crystal & symmetry & case & lab value & theory & remark & result \\
\hline
Mo3CAs & Cmcm, orthorhombic & - & - & r2SCAN & - & cell parameter a 3.133 Å; unit cell dimension b 10.94 Å; c 7.964 Å; ρ 9.124 g/cc; average nearest-neighbor distance 2.192 Å; mean separation ⟨d⟩ between arsenic and its 8 closest neighbors 2.671 Å \\
LuCuPbSe3 & Cmcm & Cd substituting for Lu, 1 in 6 & - & r2SCAN & - & cell parameter a 4.008 Å; unit cell dimension b 13.56 Å; c 10.47 Å; doped-site bond distance d_avg, averaged over the 6 nearest neighbours 2.833 Å; relative change in volume per atom 0.623 % \\
Y2PtAl & P4/mmm, tetragonal & - & - & r2SCAN & - & cell parameter a 3.578 Å; c 6.963 Å \\
ScPtAg & P4/nmm, tetragonal & - & - & r2SCAN & - & cell parameter a 3.506 Å; c 8.782 Å; ρ 10.71 g/cc; average nearest-neighbor distance 2.756 Å; shortest interatomic contact 2.719 Å \\
LiNb3O8 & P1 & - & - & r2SCAN & - & cell parameter a 3.835 Å; unit cell dimension b 6.748 Å; c 6.766 Å \\
α-AgGaO2 & R-3m & B substituting for Ga, 1 in 7 & - & r2SCAN & - & cell parameter a 2.987 Å; c 18.63 Å; relative change in volume per atom 0.469 % \\
Ir3Ni5Si8 & Cm & Ru substituting for Ir (6-fold site), 1 in 6 & - & r2SCAN & - & cell parameter a 11.77 Å; unit cell dimension b 6.642 Å; c 5.261 Å; doped-site bond distance d_avg, averaged over the 6 nearest neighbours 2.391 Å; relative change in volume per atom -0.277 % \\
InGa2BAs4 & R3m, rhombohedral & indium-site mercury (Hg_In), site fraction 1/4 & - & r2SCAN & - & cell parameter a 3.915 Å; c 39.34 Å; doped-site bond distance d_avg, averaged over the 4 nearest neighbours 2.569 Å; relative change in volume per atom -0.610 % \\
Yb2AgAuIn4 & Amm2, orthorhombic & - & - & r2SCAN & doubtful: two programs disagree under PBEsol & cell parameter a 7.512 Å; c 10.81 Å \\
Cs4PtO4 & I4/m, tetragonal & oxygen-site fluorine (F_O), site fraction 1/16 & - & r2SCAN & - & cell parameter a 8.595 Å; c 5.967 Å; mean separation between the doped site and its nearest neighbour (NN) 2.198 Å; relative change in volume per atom 0.182 % \\
TiAg2Al & Fm-3m, cubic & - & - & r2SCAN & - & cell parameter a 6.406 Å; ρ 7.343 g/cc; average nearest-neighbor distance 2.774 Å; mean separation ⟨d⟩ between silver and its 8 closest neighbors 2.774 Å \\
Ti3B4 & C2/m, monoclinic & boron-site gallium (Ga_B) (3-fold site), site fraction 1/20 & - & r2SCAN & - & cell parameter a 4.497 Å; unit cell dimension b 13.88 Å; c 3.068 Å; doped-site bond distance d_avg, averaged over the 3 nearest neighbours 1.994 Å; relative change in volume per atom 3.339 % \\
Ag3BiSe4 & P-43m & - & - & r2SCAN & - & cell parameter a 6.093 Å; ρ 6.229 g/cc; average nearest-neighbor distance 2.625 Å; mean separation ⟨d⟩ between bismuth and its 4 closest neighbors 2.728 Å \\
LaAlO3 (LAO) & I4/mcm, tetragonal & lanthanum-site barium (Ba_La), 25% Ba doping & - & PBEsol & - & cell parameter a 5.374 Å; c 7.601 Å; doped-site bond distance d_avg, averaged over the 12 nearest neighbours 2.731 Å; relative change in volume per atom 1.803 % \\
Ruddlesden–Popper Sr4Cr3O10 & - & oxygen-site nitrogen (N_O) (site 2 of 4), 10% N doping & - & r2SCAN & not the ground state & cell parameter a 3.839 Å; c 27.68 Å; doped-site bond distance d_avg, averaged over the 2 nearest neighbours 1.831 Å; relative change in volume per atom 1.286 % \\
CaGe2O5 & P-1, triclinic & calcium-site barium (Ba_Ca), site fraction 1/4 & - & HSE06 & - & cell parameter a 5.550 Å; unit cell dimension b 5.560 Å; c 6.943 Å; doped-site bond distance d_avg, averaged over the 8 nearest neighbours 2.677 Å; relative change in volume per atom 3.193 % \\
MgCd2Hg4Te7 & Cm, monoclinic & tellurium-site selenium (Se_Te) (next to 3 Cd and 1 Hg), site fraction 1/21 & - & r2SCAN & - & cell parameter a 20.10 Å; unit cell dimension b 4.629 Å; c 11.30 Å; doped-site bond distance d_avg, averaged over the 4 nearest neighbours 2.697 Å; relative change in volume per atom -0.920 % \\
WVS3Se & P3m1, trigonal & sulfur-site iodine (I_S) (site 1 of 6), site fraction 1/18 & - & r2SCAN+D3(BJ) & - & cell parameter a 3.212 Å; doped-site bond distance d_avg, averaged over the 3 nearest neighbours 2.770 Å; relative change in volume per atom 0.966 % \\
Ga2GeS & I-42d & - & - & r2SCAN & - & cell parameter a 5.586 Å; c 11.32 Å \\
Ga2AlBAs4 & R3m, rhombohedral & - & - & HSE06 & - & cell parameter a 3.865 Å; c 38.18 Å; ρ 4.811 g/cc; average nearest-neighbor distance 2.309 Å; shortest interatomic contact 2.065 Å \\
K2CoS2 & Ibam, orthorhombic & potassium-site strontium (Sr_K), site fraction 1/12 & - & HSE06 & not the ground state & cell parameter a 6.692 Å; unit cell dimension b 12.63 Å; c 6.147 Å; doped-site bond distance d_avg, averaged over the 10 nearest neighbours 3.304 Å; relative change in volume per atom -1.967 % \\
ZrAgZnSn & Pmmm, orthorhombic & tin-site cadmium (Cd_Sn), site fraction 1/8 & - & r2SCAN & - & cell parameter a 4.105 Å; unit cell dimension b 4.239 Å; c 4.382 Å; doped-site bond distance d_avg, averaged over the 12 nearest neighbours 2.969 Å; relative change in volume per atom -0.052 % \\
ScPt2Ga7 & I4/mmm, tetragonal & - & - & r2SCAN & - & cell parameter a 4.207 Å; c 19.53 Å \\
ZrICl & Cm, monoclinic & - & - & r2SCAN+D3(BJ) & - & cell parameter a 14.93 Å; unit cell dimension b 3.570 Å; c 6.450 Å; ρ 4.913 g/cc; average nearest-neighbor distance 2.727 Å; mean separation ⟨d⟩ between chlorine and its 3 closest neighbors 2.659 Å \\
LaMn2SiN & Cmcm, orthorhombic & manganese-site bismuth (Bi_Mn), site fraction 1/12 & - & PBEsol & not the ground state; doubtful & cell parameter a 3.921 Å; unit cell dimension b 10.90 Å; c 6.942 Å; mean separation between the doped site and its nearest neighbour (NN) 2.639 Å; relative change in volume per atom 5.332 % \\
Ta3Mo2 & R-3m, rhombohedral & - & - & r2SCAN & - & cell parameter a 4.524 Å; c 14.32 Å \\
RbKPdBr4 & Pmmm, orthorhombic & rubidium-site sodium (Na_Rb), site fraction 1/8 & - & r2SCAN & - & cell parameter a 4.381 Å; unit cell dimension b 7.444 Å; c 7.581 Å; doped-site bond distance d_avg, averaged over the 8 nearest neighbours 3.316 Å; relative change in volume per atom -1.498 % \\
Ta2Cr & I4/mmm, tetragonal & - & - & r2SCAN & - & cell parameter a 3.122 Å; c 9.742 Å \\
NbI5 (niobium pentaiodide) & P2_1/c, monoclinic & - & a = 10.58, b = 6.58, c = 13.88 Å (on the paper's own axes) & r2SCAN+D3(BJ) & - & cell parameter a 10.76 Å; unit cell dimension b 6.508 Å; c 14.10 Å; conventional unit cell angle β 109.8 deg \\
CuPt-ordered In2PAs & R3m, rhombohedral & indium-site zinc (Zn_In) (next to 3 As and 1 P), site fraction 1/14 & - & r2SCAN & - & cell parameter a 4.209 Å; c 20.79 Å; doped-site bond distance d_avg, averaged over the 4 nearest neighbours 2.439 Å; relative change in volume per atom -1.842 % \\
L11 PtCu & R-3m & - & a = 2.7, c = 12.9 Å (L1_1 (rhombohedral, ordered)) & r2SCAN & - & cell parameter a 2.716 Å; c 12.79 Å \\
rhombohedral antimony & R-3m, rhombohedral & - & a = 4.307, c = 11.273 Å (A7, 299 K) & r2SCAN & - & cell parameter a 4.340 Å; c 11.62 Å \\